Computed values

At the DD-r2SCANH with spin-orbit coupling level, Ca2CdWO6 (space group P21/c) shows an energy by which the lowest direct gap exceeds the band gap with the DD-r2SCANH functional of 0.07 eV.
At the r2SCAN+rVV10 level, K2ThF6 (space group P-62m) shows a calculated band gap E_g of 7.3 eV.
Experimentally, TlGaSe2 (I4/mcm) has a density of 6.72 g/cm³ (TlSe type, high-pressure form II, directly measured density). According to r2SCAN+rVV10, TlGaSe2 (space group I4/mcm) has a D_calc of 6.94 g/cc, an E_compound − E_competing phases of -81 meV atom⁻¹ and an E_coh of 3.37 eV atom⁻¹.
At the a learned potential, on a structure that the potential relaxed and DFT didn't level, W2Re5GeB2 (space group P4/mbm) shows a V_MLIP (MLIP-relaxed geometry, not DFT-relaxed) of 12.91 Å³/atom, an E_f (MLIP energy and geometry, not DFT-relaxed) of -0.058 eV atom⁻¹ and a ΔE_MLIP vs. competing phases (MLIP-relaxed, not DFT-relaxed) of 106 meV atom⁻¹.
As measured, GeTe (Fm-3m) has a volume of 26.81 Å³/atom (diffraction). According to rev-vdW-DF2, cubic GeTe (space group Fm-3m, no. 225) has an average volume per atom of 27 Å³/atom.
According to r²SCAN, VSiB (space group Cmcm, no. 63) has a r2SCAN resistivity of a square wire of width 8 nm at 300 K of 25.3 uOhm cm.
In experiments on LiBF4 (P3121), the volume is 12.67 Å³/atom (200 K, diffraction) and the formation enthalpy is -1839 kJ/mol (298 K, reaction calorimetry). According to GGA-PBE, LiBF4 (space group I4_1/amd, no. 141) (compare: structure) has a volume per atom (PBE) of 10.82 Å³/atom and a ΔE_f (PBE) of -2.909 eV atom⁻¹.
At the PBE, from the Fermi surface level, L10 IrTa shows a mean plasma frequency of 7.42 eV.
At the PBEsol, quasi-harmonic to first order level, LuLa3O (space group Pm-3m, no. 221) shows a direction-averaged linear CTE at 300 K from PBEsol of 10.7 10⁻⁶/K, an average α_L (PBEsol, 300–1000 K) of 11.5 10⁻⁶/K, an average Grüneisen parameter at 300 K (PBEsol) of 1.22 and a PBEsol thermal pressure coefficient at 300 K of 1.88 MPa/K.
According to r²SCAN, Be4VC3 (space group P6_3/mmc, no. 194) (remark: the magnetic order is undecided) has a net magnetic moment μ of 0.1 μB per atom.
When RhAsSe (pyrite-type derivative) is measured, the density is 8.16 g/cm³ (298 K, X-ray density). At the r2SCAN+rVV10 level, RhAsSe (space group P2_13, no. 198) shows a D_calc of 8.10 g/cc and an E_coh of 4.54 eV atom⁻¹.
At the PBEsol with the coupling to phonons level, khatyrkite (Al2Cu) shows a Sommerfeld coefficient of 3.23 mJ/(mol K²).
At the r2SCAN+rVV10 level, TiHfCCl2 (space group P3m1, no. 156) shows a D_calc of 6.19 g/cc, an E_compound − E_competing phases of 11 meV atom⁻¹, an E_coh of 6.07 eV atom⁻¹ and an electronic density of states at the Fermi level N(E_F) of 0.26 per eV per atom.
At the r²SCAN level, Al3ZnPd4 (space group R3, no. 146) shows an E_form of -0.8 eV atom⁻¹.
When BaCd2As2 (CaAl2Si2-type trigonal, P-3m1) is measured, the band gap is 0.4 eV (ceramic, four-probe electrical resistivity versus temperature). At the HSE level, BaCd2As2 (space group P63/mmc) shows a calculated smallest direct band-gap energy E_g,dir of 0.60 eV.
According to r2SCAN+rVV10, Ca2PI (space group R-3m) has a calculated Kane parameter E_p for the transition across the lowest direct bandgap of 0.93 eV.
According to r2SCAN+U, MnNiTl2O6 (space group P2_1/m, no. 11) has an effective mass of electrons of 0.32 mₑ.
According to r2SCAN+rVV10, Hg5SbTe4 (space group I-4m2, no. 119) has a net magnetic moment μ of 0.0 μB per atom.
At the r2SCAN+D4 level, N3Cl (space group Cmc2_1, no. 36) shows a net magnetic moment μ of 0.0 μB per atom.
At the a calculation of effective masses (r2SCAN on HSE06's structure, without spin-orbit coupling) level, YHfTaO6 (space group C2/c) shows an average effective mass of holes with the r²SCAN functional of 1.22 mₑ, a m*_DOS,e of 1.72 mₑ, a minimum directional electron effective mass of 1.17 mₑ, a largest principal value of the conduction-band effective mass tensor of 10.93 mₑ, a vertical energy gap from the conduction band edge to the next band up of 0.55 eV and a hole density-of-states effective mass of 1.81 mₑ.
According to r²SCAN, WLi2O4(IV) (temperature: 300) has a lattice contribution to the thermal conductivity at 300 K, maximized over direction (Boltzmann equation, r2SCAN functional) of 3.98 W m-1 K-1, a mean κ_lat at 300 K with no phonon–isotope scattering (r2SCAN phonon BTE) of 3.20 W m-1 K-1, a four-phonon scattering fraction for heat-carrying modes at 300 K from the Boltzmann transport equation with r2SCAN of 10 %, a phonon mean free path at which the normalized cumulative κ_L reaches 0.5 (BTE with r2SCAN, T = 300 K) of 17.3 nm, an a-axis lattice thermal conductivity at 300 K (r2SCAN, phonon BTE) of 3.86 W m-1 K-1 and a phonon thermal conductivity along b at 300 K from r²SCAN Boltzmann transport calculations of 2.29 W m-1 K-1.
According to r²SCAN, ZrScON (space group P4/mmm, no. 123) has an average volume per atom of 12 Å³/atom.
According to r²SCAN, Pd3CaC (space group Pm-3m, no. 221) has an average volume per atom of 15 Å³/atom.
At the r2SCAN+rVV10 level, Zn3CdO4 (space group Pmn2_1, no. 31) shows an average volume per atom of 13 Å³/atom.
According to r²SCAN, ZnCu3Sr3 (space group R3m, no. 160) has an average volume per atom of 28 Å³/atom.
According to GGA-PBEsol, CsCdSbS3O12 (space group P6_3, no. 173) has a calculated band gap E_g of 3.9 eV.
According to r2SCAN+rVV10, Ba2RaCl6 (space group P-62m, no. 189) has an average volume per atom of 30 Å³/atom.
At the r²SCAN level, C11b PdTi2 shows a D_calc of 7.03 g/cc, an E_compound − E_competing phases of -42 meV atom⁻¹, an E_coh of 4.94 eV atom⁻¹ and an electronic density of states at the Fermi level N(E_F) of 0.58 per eV per atom.
At the r2SCAN+rVV10 level, KCuP2Se5 (space group P21/c) shows an effective mass of electrons of 1.61 mₑ.
According to an optimally tuned hybrid, MgSi2B12 (space group Pnma, no. 62) has a calculated band gap E_g of 2.8 eV.
At the r²SCAN level, TiNd2O2Se3 (space group Cmcm, no. 63) (remark: 4f levels left out) shows a calculated smallest direct band-gap energy E_g,dir of 0.38 eV.
According to r2SCAN+rVV10, AuNa3O (space group Pm-3m, no. 221) has an average volume per atom of 18 Å³/atom.